DFT results

compound; symmetry; functional; atomic volume [A^3/atom]; experiment
MgNbSb; P4/nmm; r²SCAN; 21; -
stannite-type CdCu₂Se₄Sn; -; PET-OMAD-S (machine-learned potential); 24; volume = 24.26 Å³/atom (diffraction)